- SnIrTiLi in F-43m, #216: r2SCAN me* 0.89 m_e
- Sn2Ge3Te5 in R-3m, #166: PET-OMat-S (machine-learned potential) compression modulus 41 GPa
- NbBiSn2O6 in R3, #146, uniaxially strained by +4.5% along [11-20]: GW (G₀W₀@r²SCAN) theoretical band gap 3.03 eV
- Y4Sr4Ba in I4/mmm, #139: PBEsol formation energy 0.24 eV atom⁻¹
- Cd3Mg2Te5 in I-4m2, #119: PBEsol theoretical band gap 1.25 eV [experimental value: Cd0.6Mg0.4Te (alloy, F-43m): band gap = 2.35 eV (film, 5 K)]
- SnIrZrLi in P-43m, #215: PBEsol volume 16.8 Å^3/atom
- C7H10O5 in P21, at 0.5 GPa: rVV10 lowest q = 0 optical phonon frequency ν_opt (minus sign if imaginary) 54.08 1/cm
- anosovite-type Ta3N5, uniaxially strained by +3% along [100]: PBEsol me* 0.38 m_e